Computed values

According to rev-vdW-DF2, BiMg₂K₂Sb (P4/nmm) has a V/N of 32.4 Å³ per atom.
At the r²SCAN level, HgCuSc₂ (Fm3̄m) shows a V/N of 19.3 Å³ per atom.
According to r2SCAN+U, WCrMn₂O₆ (P1) has a V/N of 11.2 Å³ per atom.
At the r2SCANh level, Li4TiO4 (I222) shows a V/N of 10.5 Å³ per atom.
According to r2SCAN+U, tetragonal magnesium manganese(III) oxide has a V/N of 10.9 Å³ per atom. Experiment gives MgMn2O4 (I41/amd) a volume of 10.88 Å³/atom (diffraction).
At the r2SCAN+U level, LiMn₂O₆As (P1̄) shows a V/N of 10.8 Å³ per atom.
According to GGA-PBEsol, monoclinic lithium hexachloroindate (C2/m) has a V/N of 20.9 Å³ per atom.
At the r²SCAN level, Ti₂KH₇ (Amm2) shows a V/N of 11.6 Å³ per atom.